First-principles data

SrSb<sub>2</sub>O<sub>6</sub> in No. 193 by r2SCAN meta-GGA -> Pugh's ductility index (B/G) 2.26, longitudinal sound velocity v<sub>L</sub> 5.50 km/s, S-wave velocity V<sub>S</sub> 2.90 km/s, average speed of sound 3.24 km/s, Θ<sub>D</sub> 395 K, minimum phonon thermal conductivity 1.1 W/m-K
Pd<sub>2</sub>Ba<sub>3</sub>Sb<sub>4</sub> in No. 12 by r2SCAN+rVV10 (remark: metallic, and in good metals electrons carry most of the heat) -> Pugh's ductility index (B/G) 2.21, longitudinal sound velocity v<sub>L</sub> 3.41 km/s, S-wave velocity V<sub>S</sub> 1.81 km/s, average speed of sound 2.02 km/s, Θ<sub>D</sub> 194 K, minimum phonon thermal conductivity 0.40 W/m-K
PdAs<sub>2</sub>O<sub>6</sub> in No. 162 by r2SCAN meta-GGA -> Pugh's ductility index (B/G) 1.94, longitudinal sound velocity v<sub>L</sub> 6.76 km/s, S-wave velocity V<sub>S</sub> 3.74 km/s, average speed of sound 4.17 km/s, Θ<sub>D</sub> 565 K, minimum phonon thermal conductivity 1.6 W/m-K
CoMgSi<sub>2</sub> in No. 63 by r2SCAN meta-GGA (remark: metallic, and in good metals electrons carry most of the heat) -> Pugh's ductility index (B/G) 1.63, longitudinal sound velocity v<sub>L</sub> 7.07 km/s, S-wave velocity V<sub>S</sub> 4.11 km/s, average speed of sound 4.56 km/s, Θ<sub>D</sub> 569 K, minimum phonon thermal conductivity 1.5 W/m-K
LaPtO3 in Pbcm by r2SCAN meta-GGA -> Pugh's ductility index (B/G) 2.52, longitudinal sound velocity v<sub>L</sub> 4.60 km/s, S-wave velocity V<sub>S</sub> 2.34 km/s, average speed of sound 2.63 km/s, Θ<sub>D</sub> 317 K, minimum phonon thermal conductivity 0.85 W/m-K
TiHfBa<sub>2</sub>O<sub>6</sub> in No. 99 by r2SCAN meta-GGA -> Pugh's ductility index (B/G) 1.53, longitudinal sound velocity v<sub>L</sub> 6.34 km/s, S-wave velocity V<sub>S</sub> 3.75 km/s, average speed of sound 4.16 km/s, Θ<sub>D</sub> 516 K, minimum phonon thermal conductivity 1.3 W/m-K
V<sub>2</sub>Ti<sub>3</sub>Si<sub>3</sub> in No. 193 by r2SCAN meta-GGA (remark: metallic, and in good metals electrons carry most of the heat) -> Pugh's ductility index (B/G) 1.48, longitudinal sound velocity v<sub>L</sub> 8.00 km/s, S-wave velocity V<sub>S</sub> 4.77 km/s, average speed of sound 5.28 km/s, Θ<sub>D</sub> 648 K, minimum phonon thermal conductivity 1.7 W/m-K
C<sub>3</sub>H<sub>16</sub>Cd<sub>2</sub>N<sub>2</sub>O<sub>14</sub>S<sub>3</sub> in No. 2 by r2SCAN+rVV10 -> Pugh's ductility index (B/G) 2.09, longitudinal sound velocity v<sub>L</sub> 4.20 km/s, S-wave velocity V<sub>S</sub> 2.27 km/s, average speed of sound 2.53 km/s, Θ<sub>D</sub> 362 K, minimum phonon thermal conductivity 1.1 W/m-K
MnTaSi in No. 38 by r2SCAN meta-GGA (remark: metallic, and in good metals electrons carry most of the heat) -> Pugh's ductility index (B/G) 1.51, longitudinal sound velocity v<sub>L</sub> 5.52 km/s, S-wave velocity V<sub>S</sub> 3.28 km/s, average speed of sound 3.63 km/s, Θ<sub>D</sub> 448 K, minimum phonon thermal conductivity 1.2 W/m-K
Fe7P4 in P-6m2 by r2SCAN meta-GGA (remark: metallic, and in good metals electrons carry most of the heat) -> Pugh's ductility index (B/G) 1.79, longitudinal sound velocity v<sub>L</sub> 6.42 km/s, S-wave velocity V<sub>S</sub> 3.63 km/s, average speed of sound 4.04 km/s, Θ<sub>D</sub> 532 K, minimum phonon thermal conductivity 1.5 W/m-K
La<sub>9</sub>CSb<sub>5</sub>O<sub>4</sub> in No. 85 by r2SCAN+rVV10 (remark: metallic, and in good metals electrons carry most of the heat) -> Pugh's ductility index (B/G) 2.10, longitudinal sound velocity v<sub>L</sub> 4.23 km/s, S-wave velocity V<sub>S</sub> 2.28 km/s, average speed of sound 2.55 km/s, Θ<sub>D</sub> 252 K, minimum phonon thermal conductivity 0.54 W/m-K
C<sub>2</sub>H<sub>4</sub>BrN<sub>3</sub> in No. 14 by r2SCAN+rVV10 -> Pugh's ductility index (B/G) 2.27, longitudinal sound velocity v<sub>L</sub> 3.48 km/s, S-wave velocity V<sub>S</sub> 1.83 km/s, average speed of sound 2.05 km/s, Θ<sub>D</sub> 270 K, minimum phonon thermal conductivity 0.78 W/m-K
Zn<sub>4</sub>PtIrLa<sub>2</sub> in No. 38 by r2SCAN meta-GGA (remark: metallic, and in good metals electrons carry most of the heat) -> Pugh's ductility index (B/G) 3.26, longitudinal sound velocity v<sub>L</sub> 3.36 km/s, S-wave velocity V<sub>S</sub> 1.57 km/s, average speed of sound 1.77 km/s, Θ<sub>D</sub> 194 K, minimum phonon thermal conductivity 0.49 W/m-K
SnPdBa in No. 198 by r2SCAN meta-GGA (remark: metallic, and in good metals electrons carry most of the heat) -> Pugh's ductility index (B/G) 3.14, longitudinal sound velocity v<sub>L</sub> 3.32 km/s, S-wave velocity V<sub>S</sub> 1.57 km/s, average speed of sound 1.76 km/s, Θ<sub>D</sub> 168 K, minimum phonon thermal conductivity 0.37 W/m-K
PtPd<sub>6</sub>Cr in No. 123 by r2SCAN meta-GGA (remark: metallic, and in good metals electrons carry most of the heat) -> Pugh's ductility index (B/G) 3.23, longitudinal sound velocity v<sub>L</sub> 4.62 km/s, S-wave velocity V<sub>S</sub> 2.16 km/s, average speed of sound 2.44 km/s, Θ<sub>D</sub> 295 K, minimum phonon thermal conductivity 0.82 W/m-K
Cu<sub>3</sub>PtSc<sub>4</sub> in No. 166 by r2SCAN meta-GGA (remark: metallic, and in good metals electrons carry most of the heat) -> Pugh's ductility index (B/G) 2.44, longitudinal sound velocity v<sub>L</sub> 4.93 km/s, S-wave velocity V<sub>S</sub> 2.54 km/s, average speed of sound 2.84 km/s, Θ<sub>D</sub> 328 K, minimum phonon thermal conductivity 0.84 W/m-K
BaMg2Pd in Cmcm by r2SCAN meta-GGA (remark: metallic, and in good metals electrons carry most of the heat) -> Pugh's ductility index (B/G) 1.83, longitudinal sound velocity v<sub>L</sub> 3.57 km/s, S-wave velocity V<sub>S</sub> 2.01 km/s, average speed of sound 2.24 km/s, Θ<sub>D</sub> 221 K, minimum phonon thermal conductivity 0.46 W/m-K
Pd<sub>6</sub>Sr<sub>2</sub>SiB in No. 166 by r2SCAN meta-GGA (remark: metallic, and in good metals electrons carry most of the heat) -> Pugh's ductility index (B/G) 3.24, longitudinal sound velocity v<sub>L</sub> 4.51 km/s, S-wave velocity V<sub>S</sub> 2.11 km/s, average speed of sound 2.37 km/s, Θ<sub>D</sub> 269 K, minimum phonon thermal conductivity 0.70 W/m-K
C<sub>13</sub>H<sub>14</sub>ClN<sub>5</sub> in No. 2 by r2SCAN+rVV10 -> Pugh's ductility index (B/G) 2.29, longitudinal sound velocity v<sub>L</sub> 3.64 km/s, S-wave velocity V<sub>S</sub> 1.91 km/s, average speed of sound 2.14 km/s, Θ<sub>D</sub> 307 K, minimum phonon thermal conductivity 0.96 W/m-K
LiAsO3 in C2/c by r2SCAN meta-GGA -> Pugh's ductility index (B/G) 1.58, longitudinal sound velocity v<sub>L</sub> 5.11 km/s, S-wave velocity V<sub>S</sub> 3.00 km/s, average speed of sound 3.32 km/s, Θ<sub>D</sub> 437 K, minimum phonon thermal conductivity 1.2 W/m-K
CsCl-type CoTi by r2SCAN meta-GGA (remark: metallic, and in good metals electrons carry most of the heat) -> Pugh's ductility index (B/G) 1.79, longitudinal sound velocity v<sub>L</sub> 6.49 km/s, S-wave velocity V<sub>S</sub> 3.68 km/s, average speed of sound 4.09 km/s, Θ<sub>D</sub> 513 K, minimum phonon thermal conductivity 1.4 W/m-K; vs experimental value: Debye temperature = 400 K (from elastic constants, quoted from Siethoff)
La2Cu6Si3 in P-62m by r2SCAN meta-GGA (remark: metallic, and in good metals electrons carry most of the heat) -> Pugh's ductility index (B/G) 2.70, longitudinal sound velocity v<sub>L</sub> 4.79 km/s, S-wave velocity V<sub>S</sub> 2.38 km/s, average speed of sound 2.67 km/s, Θ<sub>D</sub> 308 K, minimum phonon thermal conductivity 0.80 W/m-K
Fe2Bi3 in R-3c by r2SCAN meta-GGA (remark: metallic, and in good metals electrons carry most of the heat) -> Pugh's ductility index (B/G) 1.82, longitudinal sound velocity v<sub>L</sub> 3.09 km/s, S-wave velocity V<sub>S</sub> 1.74 km/s, average speed of sound 1.94 km/s, Θ<sub>D</sub> 200 K, minimum phonon thermal conductivity 0.44 W/m-K
Na5Co2S5 in I4mm by r2SCAN meta-GGA (remark: metallic, and in good metals electrons carry most of the heat) -> Pugh's ductility index (B/G) 2.16, longitudinal sound velocity v<sub>L</sub> 4.42 km/s, S-wave velocity V<sub>S</sub> 2.37 km/s, average speed of sound 2.64 km/s, Θ<sub>D</sub> 287 K, minimum phonon thermal conductivity 0.68 W/m-K
Zn<sub>2</sub>Ag<sub>3</sub>Ca<sub>2</sub> in No. 12 by r2SCAN meta-GGA (remark: metallic, and in good metals electrons carry most of the heat) -> Pugh's ductility index (B/G) 2.43, longitudinal sound velocity v<sub>L</sub> 3.79 km/s, S-wave velocity V<sub>S</sub> 1.95 km/s, average speed of sound 2.19 km/s, Θ<sub>D</sub> 236 K, minimum phonon thermal conductivity 0.56 W/m-K
V2IrPd in P4/mmm by r2SCAN meta-GGA (remark: metallic, and in good metals electrons carry most of the heat) -> Pugh's ductility index (B/G) 1.93, longitudinal sound velocity v<sub>L</sub> 5.50 km/s, S-wave velocity V<sub>S</sub> 3.04 km/s, average speed of sound 3.39 km/s, Θ<sub>D</sub> 419 K, minimum phonon thermal conductivity 1.1 W/m-K
SnRuMnNb in No. 216 by r2SCAN meta-GGA (remark: metallic, and in good metals electrons carry most of the heat) -> Pugh's ductility index (B/G) 3.43, longitudinal sound velocity v<sub>L</sub> 5.04 km/s, S-wave velocity V<sub>S</sub> 2.31 km/s, average speed of sound 2.60 km/s, Θ<sub>D</sub> 307 K, minimum phonon thermal conductivity 0.84 W/m-K
Sr<sub>2</sub>H<sub>3</sub>I in No. 164 by r2SCAN meta-GGA -> Pugh's ductility index (B/G) 1.57, longitudinal sound velocity v<sub>L</sub> 3.89 km/s, S-wave velocity V<sub>S</sub> 2.28 km/s, average speed of sound 2.53 km/s, Θ<sub>D</sub> 278 K, minimum phonon thermal conductivity 0.64 W/m-K
ZnAgZrMg in No. 216 by r2SCAN meta-GGA (remark: metallic, and in good metals electrons carry most of the heat) -> Pugh's ductility index (B/G) 2.28, longitudinal sound velocity v<sub>L</sub> 4.81 km/s, S-wave velocity V<sub>S</sub> 2.53 km/s, average speed of sound 2.83 km/s, Θ<sub>D</sub> 320 K, minimum phonon thermal conductivity 0.79 W/m-K
Tl2HfSe3 in P21/m by r2SCAN+rVV10 -> Pugh's ductility index (B/G) 1.93, longitudinal sound velocity v<sub>L</sub> 2.68 km/s, S-wave velocity V<sub>S</sub> 1.48 km/s, average speed of sound 1.65 km/s, Θ<sub>D</sub> 163 K, minimum phonon thermal conductivity 0.34 W/m-K
InZnIr in No. 47 by r2SCAN meta-GGA (remark: metallic, and in good metals electrons carry most of the heat) -> Pugh's ductility index (B/G) 2.26, longitudinal sound velocity v<sub>L</sub> 4.43 km/s, S-wave velocity V<sub>S</sub> 2.34 km/s, average speed of sound 2.61 km/s, Θ<sub>D</sub> 292 K, minimum phonon thermal conductivity 0.71 W/m-K
Al<sub>2</sub>CoLa<sub>3</sub>O<sub>9</sub> in No. 164 by r2SCAN+U -> Pugh's ductility index (B/G) 1.52, longitudinal sound velocity v<sub>L</sub> 7.65 km/s, S-wave velocity V<sub>S</sub> 4.53 km/s, average speed of sound 5.02 km/s, Θ<sub>D</sub> 675 K, minimum phonon thermal conductivity 1.9 W/m-K